DFT results

Within PBEsol+DMFT, YFeCd5 (space group P4/mmm, no. 123) (remark: not the ground state) is found to have a calculated E_gap of 0.00 eV.

Within DFT-LDA, LiIn2S3I (space group Cm, no. 8) is found to have a calculated minimum direct energy gap of 1.159 eV.

Within r2SCAN+rVV10, zinc metastannate (ZnSnO3) (space group R32, no. 155) is found to have a mh* (harmonic average over directions) of 1.642 m0.

SrP6 (space group Fddd) was studied in r2SCAN meta-GGA, where its average volume per atom equals 21.1 Å^3/atom.

Within HSE06 hybrid DFT, Ag3BiSe4 (space group Pmm2, no. 25) is found to have a near-Fermi-level density of states (DOS, window half-width ≈ 0.4 eV) of 0.533 states/eV per atom.

ordered Al0.5Ga0.5N (space group P3m1, no. 156) (-1.2% uniaxial strain along [0001]) was studied in SCAN, where its mh* (harmonic average over directions) equals 2.457 m0, its strain energy equals 1.911 meV/atom and its uniaxial normal stress (compression negative) equals -4.287 GPa.

PtSn4 (space group P3121) was studied in r2SCAN meta-GGA, where its bulk modulus B0 equals 72 GPa.

Cr2Mn3Al (space group P4/mmm, no. 123) was studied in r2SCAN meta-GGA, where its length of lattice vector a equals 2.807 Å, its c equals 8.524 Å, its theoretical density equals 7.315 g/cm³, its mean nearest-neighbour distance equals 2.395 Å, its minimum first-shell distance around Cr equals 2.347 Å and its longest Cr–neighbour distance in the first coordination sphere equals 2.450 Å.

YLuCu2Te4 (space group P2/m, no. 10) was studied in MACE-MPA-0+D3(BJ) (machine-learned potential), where its average volume per atom equals 26.3 Å^3/atom.

Pt2IrNiSi4 (space group Pm, no. 6) was studied in DFT-LDA (remark: doubtful: it includes the strain energy of another functional's geometry), where its formation enthalpy equals -0.70 eV/atom.

Within r2SCAN+D3(BJ), phosphorus pentaselenide (P2Se5) (space group C2/m, no. 12) (remark: doubtful: it includes the strain energy of another functional's geometry) is found to have a formation enthalpy of 0.02 eV/atom.

wolframite-type magnesium tungsten oxide (space group P2/c, no. 13) (+0.5% biaxial strain in the (001) plane) was studied in GGA-PBEsol, where its average electron effective mass equals 2.17 m0.

Ce2MoO6 (space group I-42m) was studied in GGA-PBEsol, where its spin polarization P close to the Fermi level equals 94.54 % and its max. atomic spin moment ms equals 0.773 Bohr magnetons.

C4H8N3O4P (space group P1, no. 1) (at 1.5 GPa) was studied in LMBJ (remark: doubtful), where its average electron effective mass equals 4.39 m0.

yttrium tantalate (YTaO4) (space group P-4m2, no. 115) was studied in r2SCAN meta-GGA (remark: doubtful), where its mh* (harmonic average over directions) equals 1.381 m0.

When unstrained MoNi3 (Pmmn) is measured, the volume is 11.90 Å³/atom (diffraction). MoNi3 (space group Pmmn, no. 59) (-1.2% biaxial strain in the (010) plane) was studied in PET-OMat-S (machine-learned potential), where its average volume per atom equals 11.6 Å^3/atom.

Ca2LaNbO6 (space group P2_1/c, no. 14) (+0.5% uniaxial strain along [001]) was studied in revTPSS, where its calculated E_gap equals 3.37 eV.

TiFeRhGe (space group F-43m) was studied in r2SCAN meta-GGA, where its total magnetic moment per atom equals 0.26 Bohr magnetons per atom.

Within rVV10, beta-KrF2 (space group P42/mnm) (at 4 GPa) is found to have a mh* (harmonic average over directions) of 1.637 m0.

Within HSE12s, Ca8Co (space group Fm-3m, no. 225) (remark: doubtful) is found to have a near-Fermi-level density of states (DOS, window half-width ≈ 0.2 eV) of 0.611 states/eV per atom.

Within r2SCAN meta-GGA, LaYCu2O4 (space group P-3m1, no. 164) is found to have an average volume per atom of 16.7 Å^3/atom.

Within r2SCAN meta-GGA, LaAu2Si2 (space group P4/nmm) (on the lattice of UAu2Si2) is found to have a near-Fermi-level density of states (DOS, window half-width ≈ 0.2 eV) of 0.271 states/eV per atom.

Within MACE-MPA-0 (machine-learned potential), Ca2TaPbO6 (space group R3, no. 146) is found to have a bulk modulus B0 of 107 GPa.

SrCu2GeSb2 (space group P-3m1, no. 164) (-1% biaxial strain in the (0001) plane) was studied in optB88-vdW, where its near-Fermi-level density of states (DOS, window half-width ≈ 0.2 eV) equals 0.117 states/eV per atom.

Within HSE06 hybrid DFT, WCo4Au4 (space group Cm, no. 8) is found to have a calculated E_gap of 0.00 eV.

Experimentally, unstrained CuCr2Se4 (Fd-3m) has a net moment of 0.719 μB/atom (give or take 0.13, at 4.2 K, by magnetisation measurement). Within GGA-PBEsol, CuCr2Se4 (space group Fd-3m) (-2.25% uniaxial strain along [111]) is found to have a total magnetic moment per atom of 0.74 Bohr magnetons per atom.

As measured, GeI2 (P-3m1) has a band gap of 2.59 eV (optical measurement). Within DSH, germanium diiodide (GeI2) (space group P6_3mc, no. 186) is found to have a calculated E_gap of 2.78 eV.

Within LAK, Cs2TlCl5 (space group I4mm) (-0.75% uniaxial strain along [110]) is found to have a mh* (harmonic average over directions) of 2.103 m0, a strain energy of 0.108 meV/atom and a uniaxial normal stress (compression negative) of -0.086 GPa.

cadmium aluminate (CdAl2O4) (space group P2_1/m, no. 11) was studied in r2SCAN meta-GGA, where its average volume per atom equals 10.2 Å^3/atom.

Within r2SCAN meta-GGA, Ca7Bi3O2 (space group I4/mmm) (+0.8% biaxial strain in the (001) plane) is found to have an ε⊥ (normal to the (001) plane) of -1.168 %.

Within GGA-PBEsol, DyMnSb2 (space group P4/nmm) is found to have a formation enthalpy of -0.58 eV/atom.

NbSn2S3Se3 (space group R3) was studied in HSE06 hybrid DFT (remark: doubtful: it includes the strain energy of another functional's geometry), where its formation enthalpy equals -0.56 eV/atom.